Li5Sn2Bi (space group I4/mmm) by r²SCAN+rVV10 => density 5.06 g/cm³, energy above competing phases 39 meV/atom, cohesive energy 2.64 eV/atom, states at Fermi level 0.22 per eV per atom
Ni3Cu3Li4Te2O16 (space group Cm, #8) by DFT-r2SCAN => shear modulus 54 GPa, Young's modulus 144 GPa
Hf5ScN5 (101) surface (space group C2/m, #12) by DFT (LDA) => surface energy 1.95 J/m²
Zn4B6O13 (111) surface (space group I-43m, #217) by DFT-r2SCAN (remark: may be polar) => surface energy 1.34 J/m²
D03 triiron silicide by DFT-r2SCAN => shear modulus 50 GPa, Young's modulus 137 GPa [expt.: shear modulus = 88 GPa (experimental value quoted from Rausch and Kayser), Young's modulus = 200 GPa (polycrystal, 293 K, flexural resonance)]
Sn2Cu5S7 (421) surface (space group C2, #5) by DFT-r2SCAN (remark: on the first side of (421), with the saddle 0.76 eV below the gas) => barrier to splitting gaseous H2O in r2SCAN 0.00 eV
BaLa3MgAlO8 (space group Amm2) by DFT-HSE06 => calculated least direct gap 4.13 eV, calculated band gap with spin-orbit coupling 3.99 eV
Zr5K4O12 (space group P-3m1, #164) by DFT-r2SCAN => density 4.34 g/cm³, energy above competing phases -27 meV/atom, cohesive energy 6.33 eV/atom
Sr2OsH6 (space group Fm-3m) by DFT-r2SCAN => density 5.58 g/cm³, energy above competing phases -191 meV/atom, cohesive energy 3.55 eV/atom
monoclinic niobium(IV) telluride by DFT-r2SCAN => density 6.95 g/cm³, energy above competing phases 8 meV/atom, cohesive energy 4.20 eV/atom, states at Fermi level 0.39 per eV per atom [expt.: density = 7.6 g/cm³]
Cd2GeSiAs4 (space group I-4, #82) by r²SCAN+rVV10 => elongation of the equilibrium shape 1, flatness of the equilibrium shape 1.02, share of the equilibrium shape on its main form of face 37 %, mean surface energy of the equilibrium shape 0.78 J/m², formation energy of a 5 nm particle -0.011 eV per atom, sphericity of the equilibrium shape 0.95
disodium tellurate (space group Pbcn, #60) by r²SCAN+rVV10 => formation energy -1.60 eV per atom [expt.: Na2TeO4 (phase not stated): formation enthalpy = -313 kcal/mol, or -1.94 eV/atom (298 K)]
Ir16MgCa7O48 (space group P-1, #2) by DFT-r2SCAN => largest atomic moment 0.73 μB, magnetisation 0.00 T
MoTa4As4 (space group I4/m, #87) by DFT-PBEsol => bulk modulus 137 GPa
strontium imide (space group Pnma, #62) by DD-r²SCANH with spin-orbit coupling => excess of the least direct gap over the band gap by DD-r2SCANH 0.03 eV
Hf5C4O (space group C2/m, #12) by DFT-r2SCAN => bulk modulus 240 GPa
MgHfAu4 (space group C2/m) by DFT-r2SCAN => bulk modulus 134 GPa
La4RuSi5O18 (space group Pm) by DFT-r2SCAN => net magnetic moment 0.00 μB per atom
Ta5Ge3 (space group I4/mcm, #140) by DFT-r2SCAN => volume 16.5 Å³ per atom
BiLaOTe2 (space group P4/nmm, #129) by DFT-HSE06 => calculated least direct gap 0.96 eV, calculated band gap with spin-orbit coupling 0.37 eV
BeCoTa4 (112) surface (space group I422, #97), non-spin-polarized by DFT-r2SCAN => surface energy 2.89 J/m²
Y2Ge2O7 (space group C2/m), (20-1) surface by DFT-r2SCAN => surface energy 1.08 J/m²
Sc5GeS5 (space group C2/m, #12) by r²SCAN+rVV10 => elongation of the equilibrium shape 1.02, flatness of the equilibrium shape 1.07, share of the equilibrium shape on its main form of face 34 %, mean surface energy of the equilibrium shape 0.837 J/m², formation energy of a 5 nm particle -1.854 eV per atom, sphericity of the equilibrium shape 0.82
CdBaOTe (space group P4/nmm, #129) by HSE06+D3 => net magnetic moment 0.00 μB per atom